{"compound": "AgTaS3", "space_group": "P-1", "method": "r²SCAN", "volume per atom [A^3/atom]": 21.6, "measured": "AgTaS3 (Cmc21): volume 18.39 Å³/atom (diffraction)"}
{"compound": "PbGe3Se4", "space_group": "Pm-3m", "method": "r2SCAN+rVV10", "net magnetic moment μ [μ_B/atom]": 0.00}